Simulation summary

r2SCAN+rVV10 predicts that Br6CsHg2Li in C2/m has a net spin moment of 0.00 μB/atom.

DD-r2SCANH with spin-orbit coupling gives CsF2LuO in P4/mmm a DD-r²SCANH direct–fundamental gap difference Eg,dir − Eg of 0.00 eV.

r2SCAN+rVV10 predicts that PS3V in P-31m has a density of 3.06 g/cc, a decomposition energy ΔEd (compound minus competing phases) of -39 meV/atom and a cohesive energy Ec of 4.33 eV per atom.

hybrid DFT (HSE06) predicts that LaNaO2 in C2/c has a theoretical minimum direct energy gap of 5.18 eV.

r2SCAN+U predicts that Ac2NiO6Tc in P2_1/c has a net spin moment of 0.00 μB/atom.

r2SCAN+U+rVV10 gives WCl4 in P-1 (remark: the magnetic order is undecided) a net spin moment of 0.40 μB/atom.

DFT (r2SCAN) predicts that Hg3Rb in R-3m has a formation energy of -0.23 eV per atom.

As measured, PtTi (Pm-3m) has a volume of 16.26 Å³/atom (diffraction). DFT (r2SCAN) gives PtTi in Cmcm (nonmagnetic calculation) a mean atomic volume of 16.1 Å³/atom.

r2SCAN+rVV10 gives Au2I3Li in C2/m a formation energy of -0.44 eV per atom.

DFT (r2SCAN) predicts that La4O7Pd in C2/m has a formation energy of -3.20 eV per atom.

hybrid DFT (HSE06) predicts that Ag2P2Th in P-3m1 has a theoretical minimum direct energy gap of 1.80 eV.

DFT (r2SCAN) gives CoScTe in Pnma a G-modulus of 45 GPa and a Young's modulus of 117 GPa.